We ran r²SCAN+U on LiNiP4O12 [Cc] and found that its V/N is 12.4 A^3/atom. When tetragonal BiZnAu4 [P4/mmm, #123] is calculated with DFT-r2SCAN, the V/N is 19.0 A^3/atom. When monoclinic Ga2Zn6Ag3 [C2/m, #12] is calculated with DFT-r2SCAN, the V/N is 16.4 A^3/atom. We ran DFT-r2SCAN on monoclinic Ga12Zn3Ag [C2/m, #12] and found that its V/N is 17.6 A^3/atom. We ran DFT-r2SCAN on rhombohedral Pd6La2P [R-3m, #166] and found that its V/N is 18.5 A^3/atom. When trigonal In3Sr9N2 [P-3m1, #164] is calculated with DFT-r2SCAN, the V/N is 32.9 A^3/atom. When orthorhombic BeYRbTe3 [Cmcm, #63] is calculated with r²SCAN+rVV10, the V/N is 32.9 A^3/atom. We ran r²SCAN+rVV10 on monoclinic SnHgCl4 [C2/c, #15] and found that its V/N is 28.2 A^3/atom. When Sc3Mg3In2 [Amm2] is calculated with DFT-r2SCAN, the V/N is 22.6 A^3/atom. We ran DFT-r2SCAN on tetragonal Zn4CuRh3 [I4/mmm, #139] and found that its V/N is 13.1 A^3/atom. We ran r²SCAN+rVV10 on RbAgSrCl4 [P21/m] and found that its V/N is 28.7 A^3/atom. When orthorhombic Bi2CaBa3O9 [Immm, #71] is calculated with DFT-r2SCAN, the V/N is 15.8 A^3/atom. We ran r²SCAN+U on AcNiRuO6 [P312] and found that its V/N is 13.2 A^3/atom. We ran DFT-r2SCAN on hexagonal AlV4C2As [P-6m2, #187] and found that its V/N is 11.8 A^3/atom. We ran DFT-r2SCAN on tetragonal InMg [I4_1/amd, #141] and found that its V/N is 23.0 A^3/atom. Experimentally, InMg (P4/mmm) has a volume of 23.03 Å³/atom (diffraction). When LuAlO3 [Cmcm] is calculated with DFT-r2SCAN, the V/N is 12.1 A^3/atom. When triclinic C14H20O4 [P-1, #2] is calculated with r²SCAN+rVV10, the V/N is 7.4 A^3/atom. When FeCo2SnN [P4/mmm] is calculated with DFT-r2SCAN, the V/N is 11.5 A^3/atom. When tetragonal AlIr5Sc2B2 [P4/mbm, #127] is calculated with DFT-r2SCAN, the V/N is 13.2 A^3/atom. When orthorhombic UAgBa2S5 [Cmc2_1, #36] is calculated with r²SCAN+rVV10, the V/N is 26.2 A^3/atom. We ran DFT-r2SCAN on hexagonal ZnBaSi [P-6m2, #187] and found that its V/N is 26.7 A^3/atom. As measured, ZnBaSi (P63/mmc) has a volume of 26.90 Å³/atom (diffraction). When orthorhombic AgTlSeS [I2_12_12_1, #24] is calculated with r²SCAN+rVV10, the V/N is 26.8 A^3/atom. We ran DFT-r2SCAN on orthorhombic IrNi2La2 [Immm, #71] and found that its V/N is 19.7 A^3/atom. When orthorhombic Ga3Rh4Y2 [Cmce, #64] is calculated with DFT-r2SCAN, the V/N is 17.0 A^3/atom. We ran DFT-r2SCAN on orthorhombic Zr6CoN4 [Cmcm, #63] and found that its V/N is 13.9 A^3/atom. We ran DFT-r2SCAN on trigonal AgPd10Mg6 [P-31m, #162] and found that its V/N is 15.9 A^3/atom. When Y2Pt6B [R-3m] is calculated with DFT-r2SCAN, the V/N is 16.4 A^3/atom. When cubic ZnSc3N [Pm-3m, #221] is calculated with DFT-r2SCAN, the V/N is 16.9 A^3/atom. We ran DFT-r2SCAN on monoclinic GaPt2Mg8 [C2/m, #12] and found that its V/N is 19.0 A^3/atom. We ran DFT-r2SCAN on Hf2RuIn [P4/mmm] and found that its V/N is 19.4 A^3/atom. When tetragonal Al4Pt3NiCa2 [P-4m2, #115] is calculated with DFT-r2SCAN, the V/N is 18.2 A^3/atom. We ran r²SCAN+rVV10 on C22H22I8N4S4 [P-1] and found that its V/N is 15.2 A^3/atom.